{"compound": "AuRbICl", "space_group": "R3m", "method": "WC", "calculated minimum vertical band gap [eV]": 3.449}
{"compound": "Tl2ZrCl4IBr", "space_group": "Cm", "system": "+4.5% biaxial strain in the (001) plane, other dimensions held", "method": "DD-r2SCANH", "calculated minimum vertical band gap [eV]": 4.855}
{"compound": "BeMgGe2P4", "space_group": "I-4", "system": "+2% biaxial strain in the (110) plane, other dimensions held", "method": "GGA-PBEsol", "calculated minimum vertical band gap [eV]": 1.127}
{"compound": "sodium tetrachlorozincate", "space_group": "Cmmm", "method": "HISS+SOC", "calculated minimum vertical band gap [eV]": 6.412}
{"compound": "In2STe2", "space_group": "I41md", "method": "DD-PBE0", "calculated minimum vertical band gap [eV]": 2.122}
{"compound": "SrCd3O4", "space_group": "Pm-3m", "system": "on the lattice of SrCa3O4", "method": "HSE", "calculated minimum vertical band gap [eV]": 1.488}
{"compound": "CuLiAuPSe4", "space_group": "I-4", "system": "+0.5% uniaxial strain along [001]", "method": "SCAN0", "calculated minimum vertical band gap [eV]": 2.403, "E(ε) − E(0) [meV/atom]": 0.018, "uniaxial tensile stress (negative in compression) [GPa]": 0.191}
{"compound": "Sb2ScAlO6", "space_group": "R3m", "system": "+2.25% shear strain between [1-100] and [0001]", "method": "rev-vdW-DF2", "calculated minimum vertical band gap [eV]": 3.342}
{"compound": "Ga2Na2OSe3", "space_group": "C2", "system": "-0.5% uniaxial strain along [010]", "method": "HSE", "calculated minimum vertical band gap [eV]": 3.014}
{"compound": "Zn3BeTe4", "space_group": "R3m", "method": "r²SCAN", "calculated minimum vertical band gap [eV]": 2.140}
{"compound": "InScN2", "space_group": "R3m", "system": "+1.5% uniaxial strain along [0001], other dimensions held", "method": "evGW@r2SCAN", "calculated minimum vertical band gap [eV]": 2.303}
{"compound": "chalcostibite copper antimony disulphide", "system": "-1% uniaxial strain along [001]", "method": "HSE", "calculated minimum vertical band gap [eV]": 1.583, "experimental value": "unstrained CuSbS2 (Pnma): smallest direct gap 1.6 eV (300 K, optical absorption)"}
{"compound": "scandium orthoniobate", "space_group": "I41/amd", "system": "on the lattice of ScVO4", "method": "PBEsol+U", "calculated minimum vertical band gap [eV]": 3.598, "experimental value": "ScNbO4 (P2/c): optical gap 4.8 eV (from a fit with excitons, not a Tauc plot, at room temperature, by diffuse reflectance, on a powder)"}
{"compound": "InGaAlAs3", "space_group": "C2221", "method": "DFT-LDA", "calculated minimum vertical band gap [eV]": 0.416}
{"compound": "Hf2ZrTiO8", "space_group": "Cmm2", "system": "-2.4% biaxial strain in the (001) plane", "method": "HSEsol", "calculated minimum vertical band gap [eV]": 4.455, "E(ε) − E(0) [meV/atom]": 17.45, "average in-plane stress (tensile positive) [GPa]": -10.13}
{"compound": "Pt2NaSe3", "space_group": "R-3m", "method": "GW (G0W0 from HSE06)", "calculated minimum vertical band gap [eV]": 1.750}
{"compound": "AuCaSrSb", "space_group": "F-43m", "system": "+0.75% uniaxial strain along [100]", "method": "r²SCAN", "calculated minimum vertical band gap [eV]": 0.796}
{"compound": "AlSiTe", "space_group": "R-3m", "method": "rev-vdW-DF2", "calculated minimum vertical band gap [eV]": 1.174}
{"compound": "wurtzite indium monoarsenide", "system": "+1% uniaxial strain along [11-20]", "method": "HISS", "calculated minimum vertical band gap [eV]": 0.816, "E(ε) − E(0) [meV/atom]": 0.778, "uniaxial tensile stress (negative in compression) [GPa]": 0.893, "experimental value": "InAs (wurtzite, P63mc): band gap 0.44 eV (nanostructure, 300 K, polarized photocurrent spectroscopy)"}
{"compound": "AuCs2F", "space_group": "R-3m", "method": "DD-RSH-CAM+SOC", "calculated minimum vertical band gap [eV]": 4.070}
{"compound": "MgAg2SnTe4", "space_group": "I-4", "system": "+2.4% uniaxial strain along [100]", "method": "PBE0", "calculated minimum vertical band gap [eV]": 1.691}
{"compound": "CdMgSeS", "space_group": "P1", "method": "DFT-LDA", "calculated minimum vertical band gap [eV]": 1.416}
{"compound": "CdZn3S3Te", "space_group": "Cm", "method": "HSE", "calculated minimum vertical band gap [eV]": 1.219}
{"compound": "SnHfO4", "space_group": "Pmn21", "method": "GGA-PBEsol", "calculated minimum vertical band gap [eV]": 1.313}
{"compound": "CdHg4Te5", "space_group": "I-4", "method": "B1WC", "calculated minimum vertical band gap [eV]": 0.353, "experimental value": "Hg0.8Cd0.2Te (alloy, F-43m): band gap 0.16 eV (298 K, optical absorption)"}
{"compound": "GaInI6", "space_group": "C2", "system": "on the lattice of InGaAt6", "method": "HSE06+D3(BJ)", "calculated minimum vertical band gap [eV]": 2.286}
{"compound": "SrAg2Se2", "space_group": "P-3m1", "method": "WC", "calculated minimum vertical band gap [eV]": 0.387}
{"compound": "GaAl2N3", "space_group": "Immm", "system": "at 4 GPa", "method": "PBEsol+SOC", "calculated minimum vertical band gap [eV]": 2.963, "experimental value": "GaAl2N3 (alloy, P63mc): band gap 4.87 eV (film, optical transmittance and reflectance)"}
{"compound": "Sn3Rh3Zr3Li2Na", "space_group": "Imm2", "system": "at 3 GPa", "method": "HSE", "calculated minimum vertical band gap [eV]": 1.821}
{"compound": "aluminium monotelluride", "space_group": "R-3m", "method": "DD-r2SCANH", "calculated minimum vertical band gap [eV]": 2.601}
{"compound": "ZnMg5O6", "space_group": "P4/mmm", "system": "+3% biaxial strain in the (001) plane", "method": "HSE", "calculated minimum vertical band gap [eV]": 5.263}
{"compound": "CdCu2O4", "space_group": "I41/amd", "method": "HSE", "calculated minimum vertical band gap [eV]": 2.711}